Calculations on Mo3CP2 in R32 with DFT-PBEsol yield a density of states within about 0.2 eV of the Fermi energy of 0.452 states/eV per atom.

With DFT-PBE, we obtain for rhombohedral chromium(III) selenide a density of states within about 0.4 eV of the Fermi energy of 0.276 states/eV per atom, a spin polarisation of the electronic states near the Fermi level of 89.80 % and a maximum local spin moment of 3.069 μB. Experimentally, it has an ordered moment of 2.6 μB (for Cr, 6.5 K, quoted from the magnetic structure study of Adachi et al.).

With DFT-r2SCAN, we obtain for Al2NiCoMn2Si2 in P-4m2, No. 115 a density of states within about 0.4 eV of the Fermi energy of 0.303 states/eV per atom.

With DFT-PBE, we obtain for a 2D sheet of BiSbTe3 (in-plane strain ε_xx = ε_yy = +0.8%) an electron affinity χ of 4.4 eV.

Calculations on a neutral S-on-Se antisite defect (site 4 of 5) in MoW4S5Se5 in Cm, No. 8 (30 atoms per supercell, pure elements as reference) with SCAN (remark: doubtful: it includes the strain energy of another functional's geometry) yield an E_f of -0.6 eV.

Calculations on Hf3SnO8 in C2/m, No. 12 with DFT-PBEsol yield an atomic volume of 12 Å³/atom.

Calculations on the (010) NiCoB2 surface in Pmc2_1, No. 26 (3.9 Å thick film) with PET-OMat-S (machine-learned potential) yield a surface formation energy of 2.3 J/m2.

With PBE+D3(BJ), we obtain for Ga15FeSe16 in P3m1 a unit-cell edge length a of 7.574 angstrom and a unit-cell parameter c of 15.54 angstrom.

Calculations on a sheet of PbBrI in P3m1 (2 layers) with PW91 yield a computed bandgap energy of 2.5 eV.

With DFT-PBEsol, we obtain for a neutral Al vacancy defect in Al12Mo in Im-3, No. 204 (Al-rich environment, 26 atoms per supercell) an E_f of 1.8 eV.

Calculations on a (110)-cut slab of titanium dioxide (roughly 8 angstroms thick) with DFT-PBE yield an electron affinity χ of 4.4 eV.

Calculations on the (100) surface of ZrGeO4 in Cmmm (9.8 Å film) with DFT-PBEsol yield an E_vac − E_VBM of 7.6 eV.

Calculations on a vanadium-for-Zr substitution in ZrAl in P-6m2, No. 187 (1 of 18 replaced) with DFT-PBE yield a substitution energy of 0.6 eV.

Calculations on Si on a lattice site in germanium-I (1 of 32 replaced) with DFT (LDA) yield a substitution energy of 0.0 eV.

With PBE+D3(BJ), we obtain for a 2D sheet of Hg2PBr in R3m, No. 160 (thickness of 2 layers) (remark: doubtful) a work function of 3.9 eV.

With DFT (LDA), we obtain for an Ir-for-Pt substitution (11-fold site) in Pt5SbSi in P4/mmm, No. 123 (10% Ir doping) a density of states within about 0.4 eV of the Fermi energy of 0.327 states/eV per atom.

Calculations on ZrHfSi2 in Pmc2_1, No. 26 with DFT-PBE yield an atomic volume of 17 Å³/atom.

Calculations on ZrHf2S6 in C2/m, No. 12 with SCAN yield a computed smallest direct gap of 1.271 eV.

Calculations on the (001) Au2Sc surface in I4/mmm, No. 139 (17.6 Å thick film) with DFT-r2SCAN (remark: doubtful: it includes the strain energy of another functional's geometry) yield a surface formation energy of 1.6 J/m2.

Calculations on Sn5Si2Ge in I-42m, No. 121 with PET-MAD-S 1.6 (machine-learned potential) yield an incompressibility of 50 GPa.

Calculations on MgZnSi2As4 in I-4 with PBEsol+D3(BJ) (remark: doubtful) yield a m_e* of 0.10 m_0.

With DFT (LDA), we obtain for a 2D sheet of WSTe in R3m, No. 160 (thickness of 3 layers) a cleavage energy E_cl of 0.5 J/m2.

Calculations on Ge2Si in P3m1, No. 156 with r2SCAN0 yield a computed largest E_g near the Fermi energy of 1.965 eV and a computed energy separation between the highest filled and lowest empty states of 1.965 eV.

Calculations on hafnium titanate in C2/m, No. 12 with DFT-PBE yield a computed bandgap energy of 2.8 eV. In the lab, HfTiO4 (orthorhombic, Pbcn) shows an optical gap of 3.42 eV (film, annealed, indirect allowed transition, XPS Hf:Ti 0.38:0.62, optical absorption).